evGW0@PBEsol run on Mg3NSb (space group Pm-3m), at 6 GPa finished: computed minimum direct energy gap = 1.621 eV; vs experiment: Mg3NSb (Pm-3m): smallest direct gap 1.3 eV (film, 295 K, optical absorption onset)
DFT-r2SCAN run on AuCu I, +1% [110] uniaxial strain (remark: without LO-TO splitting) finished: highest optical phonon frequency at Γ = 193 cm⁻¹
PET-MAD-S 1.6 (machine-learned potential) run on KTaN₂ (space group I4̄2d) finished: formation energy from the elements = -1.15 eV/atom
DFT-r2SCAN run on Nb₃MoRu₂ (space group Cmmm), biaxial ε∥ = -0.75%, (001) plane finished: lowest optical phonon frequency at Γ (imaginary shown as negative) = 120.7 cm⁻¹